DFT results

compound; symmetry; theory; mean atomic volume [Å^3/atom]; experimental value
Te2Se; P63/mmc; r2SCAN+rVV10; 28.4; -
Ta2Nb5V; I4/mmm; DFT (r2SCAN); 17.6; -
Rb3CuCd2Cl9; P-3m1; r2SCAN+rVV10; 25.9; -
V2RhPt5; Amm2; DFT (r2SCAN); 14.5; -
Nb2V4Mo3; C2/m; DFT (r2SCAN); 15.1; -
CaPt2Sb2; P21/m; DFT (r2SCAN); 22.7; -
RbAgSbCl6; P312; r2SCAN+rVV10; 31.4; -
NiTi3Te6; R-3; DFT (r2SCAN); 24.6; -
RbI2; I4/mmm; r2SCAN+rVV10; 47.1; -
TlIr(PO4)2; C2/m; DFT (r2SCAN); 14.3; -
WRu2Zn; Fm-3m; DFT (r2SCAN); 14.0; -
CuAg2Zn4; C2/m; DFT (r2SCAN); 15.1; -
Rb2NaDyCl6; Fm-3m; r2SCAN+rVV10; 29.2; -
ScPt3Ge2; C2/m; DFT (r2SCAN); 17.0; -
CaInSn; P21/c; DFT (r2SCAN); 29.1; -
Sc6MoAs2; P-62m; DFT (r2SCAN); 20.6; -
CsRbUCl6; P-31c; r2SCAN+U; 38.1; -
Sr2In3; Cmce; DFT (r2SCAN); 32.6; -
Y2Pd3Zn; P63/mmc; DFT (r2SCAN); 18.6; -
Ba2Pb; Pnma; DFT (r2SCAN); 45.3; -
Cs6Cd2O5; Cm; r2SCAN+rVV10; 26.9; -
Ba2Mg6Ge3; P-62m; DFT (r2SCAN); 26.3; -
CdS; P42/mnm; r2SCAN+rVV10; 26.3; CdS (F-43m): volume 24.81 Å³/atom (diffraction)
Li4CuCo5O12; C2/m; r2SCAN+U; 8.9; -
Ba4RhTi3O12; P3m1; DFT (r2SCAN); 13.3; -
Ti4InC2; R-3m; DFT (r2SCAN); 14.2; -
Ag2PdF6; P-31m; DFT (r2SCAN); 14.2; -
MnFeIr2; P4/mmm; DFT (r2SCAN); 13.5; -
PrRuO3; Pnma; DFT (r2SCAN); 12.4; -
TaHSeS; R3m; r2SCAN+rVV10; 16.1; -
Ag3Au4Ga2; C2/m; DFT (r2SCAN); 17.2; -
ScTaPt2Sn2; Pmn21; DFT (r2SCAN); 20.8; -